Calculated properties

When Au3Fe in C2/m, monoclinic is calculated with SevenNet-0 (machine-learned potential) (remark: doubtful: it relaxed to a cell whose proportions differ from the given one's by over 8%), the formation energy is 0.13 eV/atom. When Mn2FeSi12 in P-1, triclinic is calculated with DFT (PBE), the largest spin moment on one atom is 1.480 μB. When HfSi5N8 in R-3m, rhombohedral is calculated with WC, the computed smallest direct gap is 1.834 eV. When Sr2HfRuO6 in I4/m, tetragonal is calculated with DFT-LDA, the density of states within about 0.2 eV of the Fermi level is 0.328 states/eV per atom, the spin polarisation near the Fermi level is -68.11 % and the largest spin moment on one atom is 1.361 μB. When antiperovskite Fe3PdN is calculated with r2SCAN meta-GGA, the density of states within about 0.2 eV of the Fermi level is 0.639 states/eV per atom, the spin polarisation near the Fermi level is -79.78 % and the largest spin moment on one atom is 2.879 μB. When Zn4Te3S in Cm (+1% uniaxial strain along [010]) is calculated with DFT (PBEsol), the lattice constant a is 15.41 Å, the lattice constant b is 4.209 Å, the lattice constant c is 7.165 Å, the density is 5.453 g/cm³, the mean distance to the nearest neighbour is 2.482 Å and the shortest distance from S to its first shell of neighbours is 2.365 Å. When ordered Hf0.5Zr0.5O2 in I-4m2, tetragonal is calculated with PET-OMAD-S (machine-learned potential), the energy relative to the C2/m order with 25% unlike pairs is -0.701 meV/atom. When Hf2Rh3Pt3B2 in P4mm, tetragonal is calculated with MACE-MPA-0 (machine-learned potential), the lowest optical phonon at the zone centre (negative if imaginary) is -36.43 cm⁻¹. When AgMo3 in Pm-3m, cubic is calculated with EAM (force field), the lowest optical phonon at the zone centre (negative if imaginary) is 130.8 cm⁻¹. When ordered Ge0.5Si0.5O2 in Cmmm, orthorhombic (with the lattice vectors of SnSiO4) is calculated with HSE03, the computed band gap is 2.68 eV. Measurements on NdOBr (P4/nmm) find a = 4.01, c = 7.6 Å (PbFCl type). When NdOBr in P4/nmm is calculated with DFT (PBEsol) (remark: not the ground state), the lattice constant a is 3.978 Å, the lattice constant c is 7.415 Å, the density is 6.798 g/cm³ and the mean distance to the nearest neighbour is 2.595 Å. We ran DFT (PBE) on ordered CuIn0.5Al0.5O2 in P2/m, monoclinic and found that its computed band gap is 1.04 eV. When a 2D slab of ZrS2 (+1% uniaxial strain along the shortest lattice vector) is calculated with DFT (PBE), the electron affinity is 5.25 eV. We ran r2SCAN meta-GGA on Cs4BaBr6 in R-3c, rhombohedral ([11-20] axis strained uniaxially by +2.4%) and found that its electron effective mass is 0.40 m_e. When purple plague (AuAl2) in Fm-3m, cubic is calculated with WC, the density of states within about 0.2 eV of the Fermi level is 0.306 states/eV per atom and the mean Fermi velocity is 10.94 10⁵ m/s. When ordered Mg0.5Zn0.5Se in P-4m2, tetragonal is calculated with optB88-vdW, the volume is 25.5 Å³/atom. We ran DFT (PBE) on ordered W0.5Mo0.5 in R-3m, rhombohedral (under an applied pressure of 12 GPa) and found that its density of states within about 0.2 eV of the Fermi level is 0.758 states/eV per atom and its mean Fermi velocity is 6.876 10⁵ m/s. We ran PET-OMat-S (machine-learned potential) on Na2HgI4 in I-4 (+2% biaxial strain in the (001) plane) and found that its volume is 47.2 Å³/atom. In the lab, Ba2CaWO6 (I4/m) shows a volume of 14.76 Å³/atom (diffraction). We ran PET-OMat-S (machine-learned potential) on cubic Ba2CaWO6 and found that its volume is 15.5 Å³/atom. When CoFeB in Ima2, orthorhombic is calculated with DFT (PBE) (remark: doubtful: it includes the strain energy of another functional's geometry), the formation energy is -0.27 eV/atom. We ran DFT-LDA on ZnSnO2 in I4mm, tetragonal and found that its computed smallest direct gap is 1.334 eV. We ran AM05 on In6N5P in P3m1 (remark: doubtful: it includes the strain energy of another functional's geometry) and found that its formation energy is -0.02 eV/atom. Experiment gives WB (Cmcm) a = 3.19 Å (oC8, on the paper's own axes) and a density of 16 g/cm³ (β). We ran r2SCAN meta-GGA on β-WB in Cmcm and found that its lattice constant a is 3.165 Å, its lattice constant b is 8.465 Å, its lattice constant c is 3.098 Å, its density is 15.58 g/cm³, its mean distance to the nearest neighbour is 2.094 Å and its shortest distance from B to its first shell of neighbours is 1.864 Å. When SrAl2HfO6 in Imm2, orthorhombic ([100] axis strained uniaxially by -1.5%) is calculated with DFT-LDA, the computed band gap is 3.92 eV. We ran AM05 on Ti4Al2CN in P-3m1, trigonal (under an applied pressure of 5 GPa) and found that its density of states at the Fermi level is 0.478 states/eV per atom. We ran PBE+D3(BJ) on α-PbO in P4/nmm (-1.5% biaxial strain in the (001) plane) and found that its lowest optical phonon at the zone centre (negative if imaginary) is 82.10 cm⁻¹. In experiments on PtFe (chemically ordered), the ordered moment is 2.8 μB (for Fe, neutron diffraction). When PtFe in R-3m, rhombohedral is calculated with DFT (PBEsol), the density of states within about 0.2 eV of the Fermi level is 0.753 states/eV per atom, the mean Fermi velocity is 4.455 10⁵ m/s, the spin polarisation near the Fermi level is -49.77 % and the largest spin moment on one atom is 2.831 μB. When a sheet of TiSnS2Se2 (on the lattice of HfSnS2Se2) is calculated with DFT (PBE), the density of states within about 0.2 eV of the Fermi level is 0.217 states/eV per atom. As measured, NiSi2 (Fm-3m) has a volume of 13.17 Å³/atom (diffraction). We ran DFT (PBE) on fluorite-type NiSi2 and found that its volume is 13.5 Å³/atom. When Ga7Sb6As in R3m is calculated with DFT-LDA, the formation energy is -0.16 eV/atom. When Li2MnFeO4 in I-4m2, tetragonal (uniaxially strained by +2% along [110], zero transverse strain) is calculated with DFT (PBE), the magnetic moment is 1.02 μB/atom. As measured, unstrained TiAg (P4/mmm) has a volume of 17.17 Å³/atom (diffraction). We ran DFT (PBEsol) on B11 TiAg in P4/nmm (+1.6% biaxial strain in the (110) plane) and found that its volume is 16.7 Å³/atom.